[PBE] Al1 Co1 Cu1 [F-43m]: D(E) averaged from about 0.2 eV below to about 0.2 eV above E_F = 0.964 states/eV per atom, average band velocity magnitude at E_F = 2.724 10⁵ m/s, spin polarisation of the electronic states near the Fermi level = -38.39 %, maximum site-projected spin moment = 0.654 μ_B
[HSE06] wurtzite AlP [P6_3mc], (10-10) facet, slab thickness = 10.0 Å: E_vac − E_VBM = 6.19 eV
[PBEsol] As2 K1 Mg2 Na1 [P4mm], neutral magnesium-site vacancy, 24-atom supercell: avg. 1NN radial relaxation around the defect (+ outward, − inward) = 0.048 Å, greatest distance moved by any host atom = 0.113 Å
[PBEsol] Li2 O5 Si1 Ti1 [P4/nmm]: a = 6.434 Å, unit-cell edge length c = 4.388 Å, density ρ = 3.105 g/cm3, average nearest-neighbor distance ⟨d_NN⟩ = 1.745 Å, mean nearest-neighbour (NN) separation for titanium = 1.713 Å [experiment: a = 6.438, c = 4.4 Å (X-ray powder diffraction)]